| compound | symmetry | case | method | remark | net magnetic moment [μB per atom] | experiment |
|---|---|---|---|---|---|---|
| ordered EuSe0.5Te0.5 | Pmmn, #59 | - | hybrid DFT (HSE06) | - | 3.50 | - |
| Fe2Ga2S5 | P-3m1, #164 | -1.2% [11-20] uniaxial strain | hybrid DFT (HSE06) | not the ground state | 0.89 | - |
| Co7Cu | Fm-3m | - | hybrid DFT (HSE06) | - | 1.79 | - |
| Sr2IrNiO6 | Fm-3m, #225 | - | rMGGAC | - | 0.50 | - |
| Ba2V2Se2OF2 | I4/mmm, #139 | +0.75% [100] uniaxial strain | DFT (r2SCAN) | not the ground state | 0.67 | - |
| Sr4CoCuAg2N2 | I4/mmm, #139 | - | hybrid DFT (HSE06) | - | 0.15 | - |
| BaMn2BiAs | I4mm, #107 | - | optB86b-vdW+SOC | not the ground state | 0.86 | - |
| Gd3Pd2Rh4In3 | Imm2, #44 | - | DFT (r2SCAN) | - | 1.80 | - |
| ordered CrSe1.5S0.5 | Cm, #8 | - | rVV10 | doubtful | 0.00 | - |
| InVO2 | R-3m | - | HSE03 | - | 0.50 | - |
| NbCo2Zn | Fm-3m, #225 | (001) biaxial strain, ε = +2.4% | optB88-vdW | - | 0.20 | - |
| MnCo2Al | Fm-3m, #225 | (001) biaxial strain, ε = -0.8% | DFT-LDA | - | 1.00 | unstrained MnCo2Al (Fm-3m): saturation moment per atom = 1 μB |
| Gd3ScO | Pm-3m, #221 | pressure: 6 GPa | hybrid DFT (HSE06) | not the ground state | 4.75 | - |
| Mn2CoSn | F-43m, #216 | - | revTPSS | - | 2.07 | saturation moment per atom = 0.745 μB (polycrystal, 5 K, SQUID) |
| FePb2 | I4/mcm, #140 | - | DFT (PBEsol) | - | 0.79 | - |
| Pt7Ni | Fm-3m, #225 | - | optB88-vdW | doubtful | 0.22 | - |